Calculated properties

According to r²SCAN+rVV10, La3Mg2P2S2 in R-3m has a cell volume per atom of 23.5 Å³/atom.
At the GGA-PBEsol level, Li2MgGa in F-43m shows a cell volume per atom of 16.9 Å³/atom.
According to HSE06 hybrid DFT, InP6N11 in Cm has a cell volume per atom of 10.9 Å³/atom.
At the r²SCAN+rVV10 level, NdO(OH) in P2_1 shows a cell volume per atom of 12.4 Å³/atom.
At the r2SCAN meta-GGA level, titanium sesquioxide in Immm shows a cell volume per atom of 10.5 Å³/atom. In experiments on Ti2O3 (R-3c), the volume is 10.44 Å³/atom (diffraction).
According to r2SCAN meta-GGA, CdGa4ON4 in R3m (without spin polarization) has a cell volume per atom of 12.0 Å³/atom.
At the r2SCAN meta-GGA level, Si16C15N in I-43m shows a cell volume per atom of 10.2 Å³/atom.
At the r²SCAN+rVV10 level, barium iodate in P2_1 shows a cell volume per atom of 18.1 Å³/atom.